First-principles data

Measurements on BAs (cubic (zinc blende), F-43m) find a band gap of 1.82 eV (single crystal, 300 K, UV-visible absorption). DFT (PBE) gives wurtzite BAs (P63mc) a calculated Eg of 1.12 eV.